Rb4Au7Sn2 (R-3m) | DFT-PBE | ρ: 7.88 g cm⁻³ | cohesive energy per atom: 2.72 eV/atom | electronic density of states at the Fermi level N(E_F): 0.29 per eV per atom
MoWSrKO₆ (#216) | r²SCAN+U | net magnetic moment μ: 0.0 μB per atom
PtBa₂N₂ (#139) | DFT-r2SCAN | computed minimum vertical gap between the valence and conduction bands: 0.58 eV
hcp Hf (P63/mmc) | DFT-PBE | atomic volume: 23 Å³ per atom; vs expt.: volume 22.35 Å³/atom (diffraction)
AlAsO₄ (#13) | DFT-r2SCAN | ρ: 5.22 g cm⁻³ | cohesive energy per atom: 5.11 eV/atom; vs expt.: AlAsO4 (alarsite, P3121): density 3.32 g/cm³
PbScLi (#194) | DFT-r2SCAN | formation energy per atom: -0.5 eV/atom
Tl₄GeS₄ (#9) | DD-RSH-CAM with spin-orbit coupling | computed DD-RSH-CAM direct–fundamental gap difference E_g,dir − E_g: 0.17 eV
BiAgSeBr₂ (#12) | HSE06+D3 | atomic volume: 27 Å³ per atom
AgAu (Pmma) | DFT-r2SCAN | bulk modulus K: 126 GPa
Cr₂VSi₆ (#139) | DFT-PBE | bulk modulus K: 187 GPa
WFe₂Br₁₂ (#162) | r²SCAN+rVV10 | formation energy per atom: -0.6 eV/atom
Bi₃Nb₂Ta (#67) | DFT-PBE | net magnetic moment μ: 0.0 μB per atom